DFT results

compound  space group  case  theory  remark  result  observed
monoclinic Ag3Na3K2Se4  No. 8  -  GGA-PBE  -  ΔH_f -0.7 eV/atom  -
kesterite Cu2ZnSnSe4  I-4  -  rev-vdW-DF2  -  ΔH_f -0.3 eV/atom  formation enthalpy -392 kJ/mol (calorimetry of direct synthesis from the elements)
monoclinic MoWS2Se2  No. 8  nanosheet, 2L  PET-OMAD-S+D3(BJ) (machine-learned potential)  -  cleavage energy E_cl 0.9 J/m²  -
tetragonal Zn2NiMn  No. 123  -  DFT-LDA  -  bulk modulus 157 GPa  -
orthorhombic MoW2  No. 69  -  GGA-PBEsol  -  DOS near E_F (about ±0.2 eV) 0.515 states/eV per atom; mean Fermi velocity ⟨v_F⟩ 7.431 10⁵ m/s  -
monoclinic NbS2Cl2  No. 12  nanosheet, 1 layer thick  HSE06@PBE  -  valence band maximum below the vacuum level 6.0 eV  -
BiSbSeTe2  -  nanosheet  GGA-PBE  doubtful  valence band maximum below the vacuum level 5.2 eV  -
(10-10) 2H-GaAs surface  -  6.9 Å slab  HSE06@PBE  -  theoretical band gap 1.7 eV  bulk GaAs (F-43m): band gap 1.43 eV (bulk)
(11-20) AlB2-type YB2 surface  No. 191  8.2 Å slab  GGA-PBEsol  -  E_surf 2.3 J/m²  -
(110) orthorhombic GeSiO4 surface  No. 20  10.1 Å slab  GGA-PBE  -  average nearest-neighbor distance ⟨d_NN⟩ 1.678 Å; distance between the top and bottom atomic planes of the slab 6.935 Å; shortest interatomic distance 1.641 Å  -
(11-20) rhombohedral InGaAsBi surface  No. 160  6.6 Å slab  PET-OMAD-S (machine-learned potential)  -  E_surf 0.4 J/m²  -
Mo2S3Te  P3m1  Sb substituting for Te, 1 in 4  PBE+D3(BJ)  -  substitutional energy 0.9 eV  -